1. tetragonal Al7ZnSr2 in P-4m2: PBEsol mass density 3.339 g/cm3, mean NN distance 2.767 Å, cell parameter a 4.363 Å, lattice parameter c 11.22 Å, average of the 4 shortest interatomic distances from the Zn site 2.631 Å
2. CaTiAu2Ge in I-4m2: r2SCAN mass density 9.144 g/cm3, mean NN distance 2.807 Å, cell parameter a 3.840 Å, lattice parameter c 13.66 Å, average of the 5 shortest interatomic distances from the Au site 2.788 Å
3. tetragonal SnCd3Te4 in I-42m: r2SCAN mass density 5.289 g/cm3, mean NN distance 2.879 Å, cell parameter a 6.729 Å, lattice parameter c 13.40 Å, average of the 4 shortest interatomic distances from the Cd site 2.855 Å
4. monoclinic disilicon trioxide in P21/c: r2SCAN mass density 2.924 g/cm3, mean NN distance 1.695 Å, lattice parameter b 4.499 Å, lattice parameter c 6.496 Å, cell angle beta (conventional cell) 109.0 °, average of the 6 shortest interatomic distances from the Si site 2.191 Å
5. In2GaAlAs4 in P3m1: r2SCAN mass density 5.076 g/cm3, mean NN distance 2.520 Å, cell parameter a 4.150 Å, lattice parameter c 13.73 Å, average of the 4 shortest interatomic distances from the As site 2.554 Å
6. BeCd2O3 in Imm2: PBEsol mass density 6.341 g/cm3, mean NN distance 1.835 Å, cell parameter a 3.127 Å, lattice parameter b 9.843 Å, lattice parameter c 4.796 Å, average of the 4 shortest interatomic distances from the Cd site 2.185 Å
7. monoclinic ZnCa2O2Br2 in C2/m: r2SCAN mass density 4.103 g/cm3, mean NN distance 2.284 Å, cell parameter a 11.24 Å, lattice parameter b 3.815 Å, lattice parameter c 7.565 Å, cell angle beta (conventional cell) 122.7 °
8. tetragonal Na2N3I in P4/mbm: HSE06 mass density 3.072 g/cm3, mean NN distance 2.069 Å, cell parameter a 5.706 Å, lattice parameter c 7.135 Å, average of the 4 shortest interatomic distances from the Na site 2.722 Å
9. tetragonal HgPtW in P4/nmm: PBEsol mass density 18.76 g/cm3, mean NN distance 2.734 Å, cell parameter a 2.795 Å, lattice parameter c 13.14 Å, average of the 12 shortest interatomic distances from the Hg site 3.058 Å
10. monoclinic Ca4TeSI2 in P2/m: r2SCAN mass density 3.953 g/cm3, mean NN distance 2.961 Å, cell parameter a 7.581 Å, lattice parameter b 4.328 Å, lattice parameter c 7.755 Å, cell angle beta (conventional cell) 108.7 °
11. tetragonal Sc3LaN4 in P4/mmm: PBEsol mass density 5.220 g/cm3, mean NN distance 2.203 Å, cell parameter a 3.331 Å, lattice parameter c 9.456 Å, average of the 6 shortest interatomic distances from the La site 2.425 Å
12. orthorhombic ZnAsInS4 in Imma: r2SCAN mass density 4.326 g/cm3, mean NN distance 2.425 Å, cell parameter a 7.396 Å, lattice parameter b 7.526 Å, lattice parameter c 10.57 Å, average of the 6 shortest interatomic distances from the As site 2.585 Å
13. PdSnS2 in R-3m: PBEsol mass density 6.605 g/cm3, mean NN distance 2.583 Å, cell parameter a 3.777 Å, lattice parameter c 17.66 Å, average of the 6 shortest interatomic distances from the S site 2.635 Å
14. trigonal BaSrPCl in P3m1: r2SCAN mass density 3.312 g/cm3, mean NN distance 3.101 Å, cell parameter a 4.566 Å, lattice parameter c 8.093 Å, average of the 4 shortest interatomic distances from the Ba site 3.102 Å
15. tetragonal PdAu in I41/amd: r2SCAN mass density 15.56 g/cm3, mean NN distance 2.836 Å, cell parameter a 4.010 Å, lattice parameter c 8.050 Å, average of the 12 shortest interatomic distances from the Au site 2.839 Å
16. Y2Ir2Cu in Immm: r2SCAN mass density 10.66 g/cm3, mean NN distance 2.704 Å, cell parameter a 4.192 Å, lattice parameter b 5.675 Å, lattice parameter c 8.198 Å, average of the 4 shortest interatomic distances from the Cu site 2.599 Å
17. VZr2Se3S3 in P1: r2SCAN+D3(BJ) mass density 4.632 g/cm3, mean NN distance 2.472 Å, cell parameter a 5.973 Å, lattice parameter b 6.246 Å, lattice parameter c 6.264 Å, average bond length from S to its 3 closest atoms 2.502 Å
18. trigonal Ta4W3Nb2 in P-3m1: r2SCAN mass density 15.71 g/cm3, mean NN distance 2.772 Å, cell parameter a 4.603 Å, lattice parameter c 8.415 Å, average of the 8 shortest interatomic distances from the Ta site 2.822 Å
19. trigonal rubidium hexafluorohafnate(IV) in P-3m1: r2SCAN mass density 4.993 g/cm3, mean NN distance 2.201 Å, cell parameter a 6.104 Å, lattice parameter c 4.776 Å, average of the 12 shortest interatomic distances from the Rb site 3.048 Å [lab value: a = 6.134, c = 4.815 Å (diffraction)]
20. hexagonal Sn3Ag2Sr in P6/mmm: PBEsol mass density 7.105 g/cm3, mean NN distance 3.010 Å, cell parameter a 6.311 Å, lattice parameter c 4.469 Å, average of the 18 shortest interatomic distances from the Sr site 3.792 Å
21. trigonal VTiS2Se2 in P-3m1: r2SCAN+D3(BJ) mass density 4.530 g/cm3, mean NN distance 2.452 Å, cell parameter a 3.394 Å, lattice parameter c 11.79 Å, average of the 6 shortest interatomic distances from the V site 2.488 Å
22. rhombohedral FeLa2NaO6 in R-3: HSE06 mass density 6.125 g/cm3, mean NN distance 1.987 Å, cell parameter a 5.684 Å, lattice parameter c 13.15 Å, average of the 6 shortest interatomic distances from the Na site 2.220 Å
23. tetragonal ordered Hf0.5Ti0.5IrAgGa in P-4m2: r2SCAN mass density 12.62 g/cm3, mean NN distance 2.716 Å, cell parameter a 4.423 Å, lattice parameter c 6.499 Å, average of the 13 shortest interatomic distances from the Ag site 2.889 Å
24. monoclinic GaCsS2 in C2: r2SCAN mass density 3.147 g/cm3, mean NN distance 2.599 Å, cell parameter a 12.70 Å, lattice parameter b 7.407 Å, lattice parameter c 5.995 Å, cell angle beta (conventional cell) 93.43 °